First-principles data

r²SCAN run on C15 TaCo2 [Fd-3m] finished: formation energy per atom = -0.12 eV/atom
EV93 run on RaCr2Bi2 intermetallic [I4/mmm], +1% biaxial strain in the (110) plane finished: D(E) averaged from about 0.2 eV below to about 0.2 eV above EF = 0.585 states/eV per atom, maximum spin magnetic moment on a single atom = 3.573 Bohr magnetons
SCAN+rVV10 run on sodium strontium antimonide NaSrSb [P63/mmc] (remark: doubtful: the gap is so narrow that the bands may be inverted) finished: electron effective mass m* = 0.11 m₀
SevenNet-l3i5 (machine-learned potential) run on potassium titanium oxide K2Ti4O9 [C2/m], at 4 GPa finished: volume = 13.1 Å³ per atom
r²SCAN run on hafnium cobalt germanide HfCoGe [Pnma], +1% uniaxial strain along [010] finished: unit-cell edge length a = 6.432 angstrom, length of lattice vector b = 3.927 angstrom, c lattice constant = 7.095 angstrom, volumetric mass density = 11.49 g cm⁻³, average nearest-neighbor distance = 2.495 angstrom, distance from hafnium to the closest atom in its first coordination shell = 2.721 angstrom
rev-vdW-DF2 run on HfPtSe2Te2 [C2/m] finished: D(E) averaged from about 0.2 eV below to about 0.2 eV above EF = 0.292 states/eV per atom
r²SCAN run on In6AlP5Sb2 [R3m], +2.4% biaxial strain in the (0001) plane finished: unit-cell edge length a = 4.356 angstrom, c lattice constant = 72.65 angstrom, volumetric mass density = 4.650 g cm⁻³, average nearest-neighbor distance = 2.589 angstrom, distance from antimony to the closest atom in its first coordination shell = 2.656 angstrom, largest Sb–ligand distance in the first coordination shell = 2.828 angstrom
rMS-RPBEl run on cobalt niobium oxide CoNbO3 [R-3] (remark: not the ground state) finished: magnetic moment per atom = 0.40 Bohr magnetons per atom
SevenNet-l3i5 (machine-learned potential) run on Cu4Mg2SiGeS8 [Amm2] finished: softest optical mode frequency at q = 0 (negative if unstable) = 53.83 cm-1
r²SCAN run on orthorhombic CV2, at 2.5 GPa finished: largest V–ligand distance in the first coordination shell = 2.031 angstrom, volumetric strain = -0.945 %
LDA run on uranium iron silicide UFe2Si2 [I4/mmm], +1.5% biaxial strain in the (001) plane finished: magnetic moment per atom = 0.00 Bohr magnetons per atom
HSE06 run on lithium iridium tin oxide LiIrSn2O6 [R3] finished: computed band-gap energy = 1.70 eV
r²SCAN+D3(BJ) run on TiPtO4 [Imm2] finished: energy at which optical absorption first reaches 10 per micrometre = 2.237 eV, spectral reflectance at 589 nm = 29.86 %, refractive index n (λ = 589 nm) = 3.369, 589 nm extinction coefficient = 0.355, refractive index n (λ = 193 nm) = 1.979, 193 nm extinction coefficient = 1.847
PBEsol+U run on magnesium gadolinium oxide MgGd3O [R-3m] finished: magnetic moment per atom = 0.00 Bohr magnetons per atom
r²SCAN run on CoNiCu3 intermetallic [Imm2] finished: magnetic moment per atom = 0.48 Bohr magnetons per atom
HSE06 run on HfCdMg2 intermetallic [P4/mmm] finished: elastic stiffness coefficient c44 = 54.28 GPa
MACE-MPA-0 (machine-learned potential) run on ordered Cs0.5K1.5S [I-42d] finished: bulk modulus B = 16 GPa
MACE-MPA-0 (machine-learned potential) run on chromium iron selenide CrFe3Se4 [P-43m] finished: longitudinal wave speed cL in a polycrystal = 2.957 km s⁻¹, polycrystalline transverse sound velocity = 1.473 km s⁻¹, Debye temperature derived from elastic moduli = 183.3 K
HSE06+D3 run on CH6BF4N3 [R3m], at 6 GPa finished: volumetric strain = -17.91 %
r²SCAN run on 211 MAX phase Zr2AlC finished: unit-cell edge length a = 3.318 angstrom, c lattice constant = 14.60 angstrom, volumetric mass density = 5.284 g cm⁻³, average nearest-neighbor distance = 2.486 angstrom; vs experiment: a = 3.324, c = 14.571 Å (polycrystal, XRD), density 5.3 g/cm³ (theoretical density from lattice parameters)
PET-OMat-S (machine-learned potential) run on Zr2TaCu3 intermetallic [P4/mmm] finished: Hill shear modulus = 28.25 GPa, E_VRH = 79.17 GPa, elastic stiffness coefficient c11 = 147.5 GPa, elastic stiffness coefficient c12 = 130.9 GPa, elastic stiffness coefficient c13 = 122.1 GPa, elastic stiffness coefficient c33 = 158.1 GPa
r²SCAN run on Li8In intermetallic [I4/mmm] (remark: doubtful: the k-mesh, or the interpolation on it, may be too coarse) finished: D(E) averaged from about 0.2 eV below to about 0.2 eV above EF = 0.372 states/eV per atom
GGA-PBEsol run on ordered Sb2Se0.5Te2.5 [Imm2] finished: volume = 29.7 Å³ per atom
LDA run on Mn3Si [Pm-3n], no spin finished: D(E) averaged from about 0.2 eV below to about 0.2 eV above EF = 1.734 states/eV per atom